{"formula": "orthorhombic beryllium silicon nitride", "case": "temperature: 300, grain: 20", "xc": "r²SCAN", "lattice thermal conductivity along c at 300 K by the Boltzmann equation in r2SCAN [W/(m K)]": 147.99}
{"formula": "RhIr3S6", "sg": "R3", "case": "temperature: 300", "xc": "r²SCAN", "lattice thermal conductivity along c at 300 K by the Boltzmann equation in r2SCAN [W/(m K)]": 25.98}
{"formula": "InAlSb2", "sg": "I-42d", "case": "temperature: 300, grain: 30", "xc": "r2SCAN+rVV10", "lattice thermal conductivity along c at 300 K by the Boltzmann equation in r2SCAN [W/(m K)]": 13.52}
{"formula": "CuScTe2", "sg": "P3m1", "case": "temperature: 300", "xc": "r²SCAN", "lattice thermal conductivity along c at 300 K by the Boltzmann equation in r2SCAN [W/(m K)]": 3.08}
{"formula": "NaAg3Ni2O6", "sg": "R-3c", "case": "temperature: 300", "xc": "r²SCAN", "lattice thermal conductivity along c at 300 K by the Boltzmann equation in r2SCAN [W/(m K)]": 15.37}
{"formula": "CdAlGe3Si3AsS", "sg": "R3m", "case": "temperature: 300", "xc": "r²SCAN", "lattice thermal conductivity along c at 300 K by the Boltzmann equation in r2SCAN [W/(m K)]": 6.07, "rise in the lattice thermal conductivity in r2SCAN at 300 K with one isotope of each element [%]": 14.4}
{"formula": "Mg5Sn3(CN2)2N6", "sg": "R-3m", "case": "temperature: 300", "xc": "r²SCAN", "lattice thermal conductivity along c at 300 K by the Boltzmann equation in r2SCAN [W/(m K)]": 5.98}
{"formula": "hexagonal zinc sulphide", "case": "temperature: 300", "xc": "r²SCAN", "lattice thermal conductivity along c at 300 K by the Boltzmann equation in r2SCAN [W/(m K)]": 37.71, "lab value": "ZnS (F-43m): thermal conductivity 27 W/(m K) (300 K)"}